Computed values

compound, symmetry, functional, computed VBM–CBM gap [eV], observed
cubic perovskite lithium barium fluoride, -, HSE06 hybrid DFT, 8.75, "optical gap = 10.08 eV (single crystal, VUV absorption edge)"
Sr3GaP3, Cmce, HSE06 hybrid DFT, 1.38, -
monoclinic Cs2Hg(NO3)2, C2/m, r2SCAN meta-GGA, 3.44, -
monoclinic Cu2AgZn2Ga2, C2/m, r2SCAN meta-GGA, 0.00, -
orthorhombic sodium tetrabromoaluminate (NaAlBr4), Pnma, r2SCAN+rVV10, 4.89, -
cubic ScTiNiCu, F-43m, r2SCAN meta-GGA, 0.00, -
1T-VSeS, P3m1, HSE06 hybrid DFT, 0.06, -
cubic Tl2NiVF6, Fm-3m, r2SCAN+U, 1.59, -
rhombohedral Zn5Se4S, R3m, GW (G0W0@r2SCAN), 2.75, "ZnS0.2Se0.8 (P63mc): band gap = 2.84 eV (nanostructure, UV-vis absorption edge)"
2H-vanadium disulfide, P63/mmc, HSE06 hybrid DFT, 0.64, -
tetragonal RhPtZnAl, P4mm, r2SCAN meta-GGA, 0.00, -
cubic antiperovskite Ba3AsN, -, HSE06 hybrid DFT, 0.64, -
rhombohedral Tl3Rh3NpS8, R-3m, HSE06 hybrid DFT, 0.40, -
La2Rh4AlSi3, P-4m2, r2SCAN meta-GGA, 0.00, -
La2GeTaN5, Cmc21, r2SCAN meta-GGA, 0.91, -
monoclinic CoFeSe4, P21/c, HSE06 hybrid DFT, 0.14, -
LaYAsS, R3m, r2SCAN+rVV10, 0.00, -
K3NpO4(O2)2, P21/c, r2SCAN meta-GGA, 0.81, -
triclinic Fe2VS4, P-1, r2SCAN meta-GGA, 0.00, -
monoclinic CuHf2F11, C2/c, r2SCAN meta-GGA, 1.28, -
rhombohedral RbPbCo2Br8, R-3, r2SCAN+U+rVV10, 0.00, -
rhombohedral CaNi12B6, R-3m, r2SCAN meta-GGA, 0.00, -
triclinic CaCu(CO3)2, P-1, HSE06 hybrid DFT, 3.82, -
InGaPaCl6, P-31c, HSE06 hybrid DFT, 3.37, -